Calculated properties

We ran GGA-PBEsol on La2LuAlO6 (C2/m) (-1.2% uniaxial strain along [010]) and found that its volume is 13 Å³/atom.

We ran GGA-PBEsol on YScN2 (P4/mmm) (remark: without LO-TO splitting) and found that its highest zone-center phonon is 525 cm-1.

When a 2D slab of BAs (boron arsenide) is calculated with GGA-PBEsol, the electron affinity is 4.2 eV.

When Mg₂CdZn₂O₅ (R3m, #160) (uniaxial [112̄0] strain of -1%) is calculated with GGA-PBE, the theoretical smallest direct gap is 0.683 eV.

We ran SCAN on GeBi₄Te₇ (P3̄m1, #164) (remark: doubtful: it includes the strain energy of another functional's geometry) and found that its formation energy is -0.1 eV/atom. In experiments on GeBi4Te7 (P-3m1), the formation enthalpy is -231.7 kJ/mol (298 K, EMF).

When LiZrZn2 (Fm-3m) (at 2 GPa) is calculated with PET-MAD-S 1.6 (machine-learned potential), the volume is 16 Å³/atom.

When Na₂Pb₆BiSbO₁₂ (R3̄, #148) is calculated with GGA-PBE, the formation energy is -1.2 eV/atom.

When CdMnSeTe (Cm, #8) (uniaxial [100] strain of +0.75%) is calculated with SevenNet-l3i5 (machine-learned potential), the energy relative to the unstrained cell is 0.177 meV/atom and the uniaxial stress, positive in tension is 0.244 GPa.

We ran GGA-PBE on Fe₅CuO₈ (R3̄m, #166) (remark: not the ground state) and found that its largest spin moment on one atom is 3.676 μB.

We ran WC on TaPt3Se8 (P2/m) (+1.2% biaxial strain in the (100) plane) (remark: doubtful: the average over energy may be far from the value at the Fermi level itself, and can even change the other way) and found that its density of states within about 0.4 eV of the Fermi level is 0.376 states/eV per atom.

We ran DFT-LDA on LaThRu₆B₄ (P6/mmm, #191) (-3% biaxial strain parallel to (101̄0)) and found that its theoretical band gap is 0.0 eV.

We ran DFT-LDA on WVS4 (P-6m2) (+1% uniaxial strain along [1-100]) and found that its magnetic moment is 0.0 μB/atom.

When Mg7La (P4/mmm) (-2% biaxial strain in the (001) plane) is calculated with PBE+SOC (remark: doubtful: it includes the strain energy of another functional's geometry), the energy relative to the unstrained cell is 5.940 meV/atom.

We ran PW91 on GaAl2N3 (P3m1) (P3m1 order with 33% unlike pairs) and found that its theoretical smallest direct gap is 3.004 eV. Measurements on GaAl2N3 (alloy, P63mc) find a band gap of 4.87 eV (film, optical transmittance and reflectance).

We ran GGA-PBEsol on GaInAsBi (Pmm2, #25) (remark: doubtful) and found that its density of states within about 0.2 eV of the Fermi level is 0.086 states/eV per atom.

We ran rev-vdW-DF2 on Cd₃Sn₅O₈ (Fmm2, #42) and found that its density of states within about 0.4 eV of the Fermi level is 0.153 states/eV per atom.

We ran B3LYP on InGaAlN₃ (P3m1, #156) and found that its theoretical band gap is 2.4 eV.

When IrRh₄Al₅ (P4/m, #83) is calculated with PW91, the density of states within about 0.2 eV of the Fermi level is 0.269 states/eV per atom.

We ran BLYP on AuCu₂ (I4/mmm, #139) and found that its density of states within about 0.2 eV of the Fermi level is 0.294 states/eV per atom and its mean Fermi velocity is 10.65 10⁵ m/s.

We ran r2SCAN+D4 on rock-salt silver chloride and found that its theoretical smallest direct gap is 3.625 eV. In experiments on it, the smallest direct gap is 5.1 eV (roughly, at an unstated temperature, from the absorption edge).

We ran RPBE on Co₃NiCu₂ (Cm, #8) (+2% axial strain along [010] at fixed cross-section) and found that its magnetic moment is 0.9 μB/atom.

When a 2D slab of MoSTe (in-plane strain: -1.5%, biaxial) is calculated with GGA-PBEsol (remark: without LO-TO splitting), the highest zone-center phonon is 425 cm-1.

We ran HSE on Ba₂AsVO₆ (P4/mmm, #123) (at the lattice parameters of Ba₂SbVO₆) and found that its largest spin moment on one atom is 0.524 μB.

When a 2D slab of BiSbTe₃ is calculated with HSE06@PBE, the ionization potential is 5.2 eV.